Computed values

Task: estimate the PBEsol result for HfSnTe4 [Imma, #74].
Answer: cell volume per atom 31.1 Å³ per atom

Task: estimate the PBEsol result for wurtzite zinc sulfide [P63mc, #186] (-3% uniaxial strain along [11-20], other dimensions held).
Answer: lowest zone-center optical phonon frequency (negative if imaginary) 67.58 cm^-1 and ε∞ (isotropic average) 6.007
As measured, unstrained ZnS (phase not stated) has an electronic permittivity of 5.14 (298 K).

Task: estimate the SevenNet-0 (machine-learned potential) result for rhombohedral bismuth ferrite (+0.75% biaxial strain in the (0001) plane).
Answer: cell volume per atom 13.1 Å³ per atom
Measurements on unstrained BiFeO3 (R3c) find a volume of 12.40 Å³/atom (10 K, diffraction).

Q: What does LAK give for zinc tetraphosphide [P41212, #92] (+2.4% uniaxial strain along [100]) (remark: doubtful)?
A: The hole conductivity effective mass (directional harmonic mean) is 0.570 mₑ.

Q: What does r2SCAN give for Al3P2As [Pmn21]?
A: The ΔHf is -0.71 eV/atom.

Task: estimate the MEAM (force field) result for Fe2MnNi9 [P4/mmm, #123].
Answer: Hill shear modulus 85.92 GPa, aggregate Young's modulus Y (VRH) 222.8 GPa, elastic constant C11 266.8 GPa, elastic constant C12 139.6 GPa, elastic constant C13 139.7 GPa and elastic constant C33 269.8 GPa

Q: What does HSEsol give for C2GaV [Cm, #8]?
A: The calculated smallest direct gap is 1.218 eV.

Q: What does r2SCAN give for ordered Sn0.5Si0.5O2 [Pc, #7] (+3% biaxial strain in the (001) plane)?
A: The cell length a is 5.393 angstrom, the unit-cell parameter b is 5.462 angstrom, the unit-cell edge length c is 9.078 angstrom, the ρ_calc is 3.250 g cm⁻³, the avg. NN distance rNN is 1.677 angstrom and the shortest bond length from O to its first coordination sphere is 1.624 angstrom.

Q: What does PET-OMAD-S (machine-learned potential) give for ordered Mg0.5Zn0.5O [P4mm, #99] (+1.5% uniaxial strain along [001])?
A: The cell volume per atom is 9.6 Å³ per atom.

Task: estimate the SevenNet-l3i5 (machine-learned potential) result for Rh3Si2Se2 [R-3m].
Answer: compression modulus 119 GPa

Task: estimate the PBE result for Bi4GdLa3Pt4 [P-43m, #215].
Answer: magnetization M 0.58 μB per atom

Q: What does LDA give for a nanosheet of Se8Ta3V?
A: The cell length a is 3.372 angstrom, the unit-cell parameter b is 11.64 angstrom, the avg. NN distance rNN is 2.506 angstrom and the thickness between the outermost atoms is 3.384 angstrom.

Q: What does PBE give for vanadium pentasulfide [Pmmn, #59] (at 1.5 GPa)?
A: The ρ_calc is 2.541 g cm⁻³, the avg. NN distance rNN is 2.134 angstrom and the minimum pair distance r_min around V sites is 2.010 angstrom.
As measured, V2S5 (phase not stated) at ambient pressure has a density of 3 g/cm³ (specific gravity).

Q: What does GW (G0W0@PBE) give for SSe3SnZr [P3m1, #156]?
A: The calculated Eg is 1.24 eV.

Task: estimate the SevenNet-0 (machine-learned potential) result for sillimanite (Al2O5Si) (+3% biaxial strain in the (100) plane).
Answer: energy difference ΔE with respect to the unstrained lattice 16.71 meV atom⁻¹ and avg. in-plane stress (+ = tension) 8.157 GPa

Task: estimate the SevenNet-l3i5 (machine-learned potential) result for InPtRuSb [Cm, #8] (-1.2% biaxial strain in the (001) plane).
Answer: energy difference ΔE with respect to the unstrained lattice 2.356 meV atom⁻¹ and avg. in-plane stress (+ = tension) -1.552 GPa

Q: What does PBE+D3(BJ) give for W2SSe3 [P3m1] (-0.5% uniaxial strain along [1-100])?
A: The energy difference ΔE with respect to the unstrained lattice is 0.441 meV atom⁻¹ and the axial stress under uniaxial loading (tensile positive) is -1.177 GPa.

Q: What does LDA give for TiSnO4 [Cmmm] (remark: without LO-TO splitting)?
A: The highest Γ-point phonon frequency is 783 cm^-1.

Task: estimate the PBE result for Al2FeLa3O9 [P4/mmm, #123] (+3% uniaxial strain along [001], other dimensions held).
Answer: DOS near EF (about ±0.4 eV) 0.162 states/eV per atom, near-EF spin polarization -47.84 % and axial stress under uniaxial loading (tensile positive) 4.306 GPa

Task: estimate the SevenNet-0 (machine-learned potential) result for BiGaO4 [P3121, #152] (remark: without LO-TO splitting).
Answer: highest Γ-point phonon frequency 653 cm^-1

Q: What does rev-vdW-DF2 give for ordered In0.5Ga0.5O [P4mm, #99]?
A: The ρ_calc is 5.544 g cm⁻³, the avg. NN distance rNN is 2.045 angstrom, the cell length a is 3.718 angstrom, the unit-cell edge length c is 4.691 angstrom and the average distance from the In site to its 4 nearest neighbors is 2.295 angstrom.

Q: What does GW (G0W0@PBE) give for HfO6TiZr [P3m1, #156]?
A: The calculated Eg is 3.28 eV.

Task: estimate the PBEsol result for FeMnNi2 [Pmmm, #47] (+3.6% shear strain between [010] and [001]) (remark: not the ground state).
Answer: avg. NN distance rNN 2.442 angstrom, shortest bond length from Fe to its first coordination sphere 2.442 angstrom and maximum first-shell Fe–neighbour separation r_max 2.510 angstrom

Task: estimate the r2SCAN result for ordered Hf0.5Zr0.5GeO4 [Amm2, #38].
Answer: electron effective mass 0.30 mₑ

Task: estimate the PBE result for ordered Sn0.25Ge0.25Si0.5O2 [C2, #5] (-1% uniaxial strain along [100]).
Answer: electron effective mass 0.61 mₑ

Q: What does r2SCAN give for tantalum pentoxide [Cmmm, #65] (+1.6% uniaxial strain along [100]) (remark: doubtful)?
A: The electron effective mass is 0.43 mₑ.

Q: What does PBEsol give for Mg3SSe5Zn3 [P3m1, #156] (on the lattice of Cd3Zn3SSe5)?
A: The avg. NN distance rNN is 2.491 angstrom and the average distance from the Mg site to its 4 nearest neighbors is 2.572 angstrom.

Q: What does PET-OMAD-S (machine-learned potential) give for RuZr2N3 [P-3m1]?
A: The lowest zone-center optical phonon frequency (negative if imaginary) is 137.6 cm^-1.

Task: estimate the revPBE result for MnNi6Pt [Pmm2, #25] (on the lattice of MnCoNi6).
Answer: DOS near EF (about ±0.2 eV) 1.318 states/eV per atom, near-EF spin polarization -47.09 % and max. atomic spin moment ms 3.117 Bohr magnetons

Q: What does PBEsol give for Li2TaNbO6 [R-3] (at 2 GPa)?
A: The cell volume per atom is 10.4 Å³ per atom.

Task: estimate the PBE result for Ho2Cr3C6 [Cmmm].
Answer: cell length a 7.765 angstrom, unit-cell parameter b 8.442 angstrom and unit-cell edge length c 3.518 angstrom

Q: What does PBE give for AlCu [Pm-3m, #221]?
A: The cell length a is 2.995 angstrom, the ρ_calc is 5.596 g cm⁻³ and the avg. NN distance rNN is 2.594 angstrom.
When AlCu (body-centered orthorhombic) is measured, the density is 5.13 g/cm³.